Simulation summary

compound, symmetry, system, theory, remark, result, experiment
ZrTiMo, Imma, (010) surface, r²SCAN, -, specific surface energy 2.25 J m-2, -
Bi4In4O16H, "Pm, No. 6", spin-restricted, r²SCAN, -, atomic volume 13.1 Å³ per atom, -
Hf2PbC, P63/mmc, -, r2SCAN+rVV10, -, modulus of elasticity in shear 87 GPa; Young's modulus (Y) 215 GPa, -
Ag2TeO4, C2/c, (110) surface, r²SCAN, perhaps lowered by a distortion, specific surface energy 0.75 J m-2, -
Zn2CuRu, "P4/mmm, No. 123", -, r²SCAN, -, atomic volume 12.9 Å³ per atom, -
orthorhombic magnesium germanium nitride, -, -, r²SCAN, -, theoretical density 4.42 g/cm^3; E_compound − E_competing phases -255 meV per atom; atomisation energy per atom 4.53 eV/atom, "density = 4.41 g/cm³ (X-ray density, X-ray powder diffraction)"
TiGa4O8, "C2/m, No. 12", -, HSE06, -, computed minimum vertical gap between the valence and conduction bands 4.32 eV; computed band gap with SOC 4.31 eV; theoretical density 5.21 g/cm^3; E_compound − E_competing phases 2 meV per atom, -
Ta2Te3, C2/m, -, r2SCAN+D4, -, atomic volume 26.8 Å³ per atom, volume = 25.83 Å³/atom (diffraction)
Y16C7PS8, "P-1, No. 2", -, HSE06, -, magnetization M 0.00 Bohr magnetons per atom, -
Na3AsSe3, P213, -, r2SCAN+rVV10, -, computed energy gap 2.32 eV, -
modderite (cobalt monoarsenide), -, -, r²SCAN, -, atomic volume 13.2 Å³ per atom, volume = 13.52 Å³/atom (diffraction)
Ga6Ni6Li, "P6/mmm, No. 191", -, r²SCAN, -, modulus of elasticity in shear 71 GPa; Young's modulus (Y) 181 GPa, -
CsCl-type ruthenium monoaluminide, -, (110) surface, RPBE, -, energy of oxygen adsorption with the revised Perdew–Burke–Ernzerhof (RPBE) functional -0.31 eV, -
CaNiVO9P2, "Pnma, No. 62", -, r2SCAN+U, -, theoretical density 3.56 g/cm^3; E_compound − E_competing phases -22 meV per atom, -
BaBiO4B, "Pnma, No. 62", (101) surface, band alignment in G0W0 (on r2SCAN's bands), -, "IP (G0W0, most stable surface) 7.20 eV; electron affinity χ at the G_0W_0 level 1.55 eV", -
Bi(N3)3, P-1, -, a fit to the RPA's screening (on r2SCAN's bands), -, inverse range of the dielectric screening 1.28 Å⁻¹, -
HfMo2O8, P213, -, r²SCAN, -, modulus of elasticity in shear 32 GPa; Young's modulus (Y) 87 GPa, -
Cd5OS4, "I-4, No. 82", -, r2SCAN+D4, -, formation energy -0.86 eV/atom, -
Cd(VO)2(PO4)2, P21/c, -, r2SCAN+U, -, computed energy gap 1.91 eV, -
NaSr2AlP3, C2/m, -, r2SCAN+rVV10, -, computed energy gap 0.52 eV, -
TlBO3, R-3c, -, r²SCAN, -, bulk modulus K 143 GPa, -
Zn2CdTe3, "Cc, No. 9", -, HSEsol, -, magnetization M 0.00 Bohr magnetons per atom, -
SmBiS3, Pnma, -, r2SCAN+rVV10, 4f levels left out, computed energy gap 1.85 eV, -
Pt2Ge5, C2/c, (40-1) surface, LDA, -, specific surface energy 0.94 J m-2, -